Simulation summary

MACE-MPA-0 (machine-learned potential) predicts that AlIn3SbP3 in No. 160 has a wavenumber of the lowest-lying optical phonon at the Brillouin zone centre (negative if imaginary) of 57.77 cm^-1. PET-OMAD-S (machine-learned potential) predicts that cubic WO3 (uniaxially strained by -1.5% along [110]) has a wavenumber of the lowest-lying optical phonon at the Brillouin zone centre (negative if imaginary) of -201.9 cm^-1. DFT-PBEsol predicts that PdCo3 in No. 65 has a wavenumber of the lowest-lying optical phonon at the Brillouin zone centre (negative if imaginary) of 78.78 cm^-1. MACE-MPA-0 (machine-learned potential) predicts that AgRu in No. 187 has a wavenumber of the lowest-lying optical phonon at the Brillouin zone centre (negative if imaginary) of 86.19 cm^-1. DFT-PBEsol gives RhCuAl in No. 156 (pressurized to 9 GPa) a wavenumber of the lowest-lying optical phonon at the Brillouin zone centre (negative if imaginary) of 112.1 cm^-1. PBE+D3 gives Al2AsP in P3m1 (+3% biaxial strain in the (10-10) plane) a wavenumber of the lowest-lying optical phonon at the Brillouin zone centre (negative if imaginary) of 92.34 cm^-1. SevenNet-0+D3(BJ) (machine-learned potential) gives MgCdGa4O8 in No. 216 a wavenumber of the lowest-lying optical phonon at the Brillouin zone centre (negative if imaginary) of 119.2 cm^-1. DFT-PBEsol predicts that CuAlTe2 in P3m1 (-0.5% biaxial strain in the (0001) plane) has a wavenumber of the lowest-lying optical phonon at the Brillouin zone centre (negative if imaginary) of 33.12 cm^-1. RPBE predicts that CoHf2 in Fm-3m has a wavenumber of the lowest-lying optical phonon at the Brillouin zone centre (negative if imaginary) of 152.2 cm^-1. MACE-MPA-0 (machine-learned potential) gives NiAg3 in No. 123 (uniaxial strain ∥ [110]: -1.5%, transverse dimensions constant) a wavenumber of the lowest-lying optical phonon at the Brillouin zone centre (negative if imaginary) of 78.98 cm^-1. DFT-PBEsol gives half-Heusler NbCoSb in No. 216 (ε_biax = +0.8% in the (001) plane) a wavenumber of the lowest-lying optical phonon at the Brillouin zone centre (negative if imaginary) of 189.9 cm^-1. PET-OMat-S (machine-learned potential) predicts that Fe3CoNi2P3 in Amm2 has a wavenumber of the lowest-lying optical phonon at the Brillouin zone centre (negative if imaginary) of 125.7 cm^-1. DFT-PBE predicts that AlMo in No. 65 has a wavenumber of the lowest-lying optical phonon at the Brillouin zone centre (negative if imaginary) of 78.98 cm^-1. DFT-PBEsol gives alpha-quartz GeO2 in No. 154 (uniaxially strained by -1.5% along [1-100]) a wavenumber of the lowest-lying optical phonon at the Brillouin zone centre (negative if imaginary) of 116.7 cm^-1, an orientationally averaged electronic relative permittivity ε_r,∞ of 3.193 and a static refractive index n(0) averaged over directions of 1.787. As measured, unstrained GeO2 (P42/mnm) has an electronic permittivity of 4.1 (in the basal plane). As measured, unstrained GeO2 (quartz, P3121) has a refractive index of 1.735. WC predicts that LiHgSnSb2 in No. 115 has a wavenumber of the lowest-lying optical phonon at the Brillouin zone centre (negative if imaginary) of 31.76 cm^-1. CHGNet 0.3.0 (machine-learned potential) gives BeAu2 in No. 139 (remark: doubtful: it relaxed to a cell whose proportions differ from the given one's by over 8%) a wavenumber of the lowest-lying optical phonon at the Brillouin zone centre (negative if imaginary) of 40.16 cm^-1. PBE+D3(BJ) predicts that WMoS3Se in P3m1 (+3% biaxial strain in the (0001) plane) has a wavenumber of the lowest-lying optical phonon at the Brillouin zone centre (negative if imaginary) of 27.61 cm^-1. DFT-PBE gives wurtzite CdTe in No. 186 (pressurized to 1 GPa) a wavenumber of the lowest-lying optical phonon at the Brillouin zone centre (negative if imaginary) of 26.14 cm^-1. DFT-PBE predicts that a sheet of TlI has a wavenumber of the lowest-lying optical phonon at the Brillouin zone centre (negative if imaginary) of 18.45 cm^-1. PBE+D3(BJ) gives Mo2Se3Te in No. 156 (ε_biax = -2.4% in the (0001) plane) a wavenumber of the lowest-lying optical phonon at the Brillouin zone centre (negative if imaginary) of 31.71 cm^-1. MACE-MPA-0+D3(BJ) (machine-learned potential) gives MgCd2Zn3O6 in No. 8 a wavenumber of the lowest-lying optical phonon at the Brillouin zone centre (negative if imaginary) of 51.34 cm^-1. DFT-PBE gives sudburyite (PdSb) in P63/mmc (+4.5% biaxial strain in the (10-10) plane, other dimensions held) a wavenumber of the lowest-lying optical phonon at the Brillouin zone centre (negative if imaginary) of 55.59 cm^-1. DFT-PBEsol gives Zn2PI in No. 187 (pressurized to 0.5 GPa) a wavenumber of the lowest-lying optical phonon at the Brillouin zone centre (negative if imaginary) of 18.58 cm^-1. LAK predicts that InScN2 in No. 156 has a wavenumber of the lowest-lying optical phonon at the Brillouin zone centre (negative if imaginary) of 96.32 cm^-1. PET-MAD-S 1.6+D3(BJ) (machine-learned potential) gives YSc3In2N6 in No. 25 a wavenumber of the lowest-lying optical phonon at the Brillouin zone centre (negative if imaginary) of 93.32 cm^-1. DFT (r2SCAN) predicts that RuNi in P4/mmm has a wavenumber of the lowest-lying optical phonon at the Brillouin zone centre (negative if imaginary) of 185.2 cm^-1. PET-OMat-S (machine-learned potential) predicts that SnSiO4 in No. 65 (shear strain of +2.25% between the [100] and [010] directions) has a wavenumber of the lowest-lying optical phonon at the Brillouin zone centre (negative if imaginary) of 146.8 cm^-1. PET-OMAD-S (machine-learned potential) gives Ti3VC2N2 in No. 166 a wavenumber of the lowest-lying optical phonon at the Brillouin zone centre (negative if imaginary) of 165.9 cm^-1. PET-OMat-S (machine-learned potential) predicts that IrRh4Al5 in P4/m has a wavenumber of the lowest-lying optical phonon at the Brillouin zone centre (negative if imaginary) of 106.0 cm^-1. MACE-MPA-0 (machine-learned potential) gives BaIn2SbP in No. 186 a wavenumber of the lowest-lying optical phonon at the Brillouin zone centre (negative if imaginary) of 27.50 cm^-1. DFT (r2SCAN) gives WNiAl2 in No. 225 a wavenumber of the lowest-lying optical phonon at the Brillouin zone centre (negative if imaginary) of 168.0 cm^-1. PBEsol+D3 predicts that Si5C3 in No. 215 has a wavenumber of the lowest-lying optical phonon at the Brillouin zone centre (negative if imaginary) of 238.8 cm^-1.